First-principles data

At the WC level, kagome iron germanide (ε_[1-100] = -1.2%, uniaxial) shows a calculated energy band gap of 0.00 eV. As measured, unstrained FeGe (hexagonal kagome (CoSn type), P6/mmm) has a band gap of 0 eV (metallic, no gap).
According to DFT (PBEsol), Mg3V2O8 (magnesium orthovanadate) (space group Cmce, orthorhombic) (ε_[001] = +2.4%, uniaxial) has a calculated energy band gap of 3.35 eV. When unstrained Mg3V2O8 (Cmce) is measured, the optical gap is 3.85 eV (fundamental absorption boundary, optical absorption).
According to HISS, SrAu2Ga (space group C2/m, monoclinic) (using the SrCu2Ga cell parameters) has a calculated energy band gap of 0.00 eV.
At the HSE06 hybrid DFT level, Mg2YLu2In (space group P3m1) shows a calculated energy band gap of 0.00 eV.
At the rev-vdW-DF2 level, PbMg4Te2Se3 (space group Cm, monoclinic) shows a calculated energy band gap of 1.85 eV.
According to DFT (PBEsol), Ni2NbPO7 (space group Cm, monoclinic) (remark: not the ground state) has a calculated energy band gap of 0.46 eV.
At the DFT (PBEsol) level, HfMnRu2 (space group P4/mmm, tetragonal) (using the NbMnRu2 cell parameters) shows a calculated energy band gap of 0.00 eV.
At the PBEsol+D3(BJ) level, B1 gallium nitride shows a calculated energy band gap of 0.68 eV. In the lab, GaN (P63mc) shows a band gap of 3.4 eV (bulk).
According to sX-LDA, PbSi2Ge3 (space group Imm2, orthorhombic) has a calculated energy band gap of 0.00 eV.
At the MS2 level, TaZrMo4 (space group F-43m, cubic) shows a calculated energy band gap of 0.00 eV.
At the HISS level, NiO2F2 (space group P-1, triclinic) (ε_[010] = -1.2%, uniaxial) shows a calculated energy band gap of 2.64 eV.
At the r2SCAN+SOC level, ordered NbW0.25Mo0.75 (space group P4/mmm, tetragonal) shows a calculated energy band gap of 0.00 eV.
According to MN12-SX, B4 magnesium selenide has a calculated energy band gap of 3.71 eV. When MgSe (zincblende, F-43m) is measured, the band gap is 4.0 eV.
According to r2SCAN meta-GGA, MgSiO3 (magnesium metasilicate) (space group R32, rhombohedral) has a calculated energy band gap of 6.09 eV. Experimentally, MgSiO3 (enstatite, Pbca) has a band gap of 8.8 eV (300 K, normal-incidence specular reflectance).
According to WC, TiFeB2 (space group Amm2, orthorhombic) has a calculated energy band gap of 0.00 eV.
According to DFT-LDA, ordered TiSi0.75Ge0.25 (space group C2/m, monoclinic) has a calculated energy band gap of 0.00 eV.
According to HSE06 hybrid DFT, InZn (space group C2/m, monoclinic) has a calculated energy band gap of 0.00 eV.
According to PBE0-1/3, ilmenite-type LiNbO3 (space group R-3) has a calculated energy band gap of 7.05 eV. Measurements on LiNbO3 (R3c) find an optical gap of 3.78 eV (single crystal, indirect, non-reduced crystal, optical absorption).
At the HSE06 hybrid DFT level, Rh2AuZn3 (space group Cmmm, orthorhombic) shows a calculated energy band gap of 0.00 eV.
According to r2SCAN-L, Hf2TiTe6 (space group P-3m1, trigonal) has a calculated energy band gap of 0.00 eV.
According to evGW0@r2SCAN, KRbLi2Te2 (space group P4mm) has a calculated energy band gap of 4.11 eV.
At the HSE06 hybrid DFT level, NiAu2Zn (space group I-4m2, tetragonal) shows a calculated energy band gap of 0.00 eV.
According to GLLB-SC, CsKBe2Br6 (space group Cm) (+1.5% biaxial strain in the (100) plane) has a calculated energy band gap of 8.12 eV.
According to r2SCANh, Al3NP2 (space group P6_3mc, hexagonal) has a calculated energy band gap of 1.09 eV.
At the r2SCAN meta-GGA level, YAgSeS (space group P3m1, trigonal) (3/3 superlattice) shows a calculated energy band gap of 2.14 eV.
According to revTPSS, Ca2HgO3 (space group R-3m, rhombohedral) has a calculated energy band gap of 2.46 eV.
According to DFT-LDA, HgZnTe2 (space group I-42d) (at 3 GPa) has a calculated energy band gap of 0.35 eV.
According to PBEsol+DMFT, K2MnCl5Br (space group I4mm, tetragonal) has a calculated energy band gap of 1.53 eV.
According to RS-DDH, ordered K1.5Rb0.5GeAs2 (space group Cm, monoclinic) has a calculated energy band gap of 1.84 eV.
According to r2SCAN meta-GGA, CuAu-ordered InGaP2 (space group P-4m2) has a calculated energy band gap of 1.36 eV. In experiments on InGaP2 (phase not stated), the band gap is 1.83 eV (p-type).
At the DFT (PBEsol) level, ordered In0.25Al0.75Sb0.25As0.75 (space group Pm, monoclinic) shows a calculated energy band gap of 0.62 eV.
According to DFT (PBEsol), SrHg2In2 (space group I4/mmm, tetragonal) (using the SrHg2Al2 cell parameters) has a calculated energy band gap of 0.00 eV.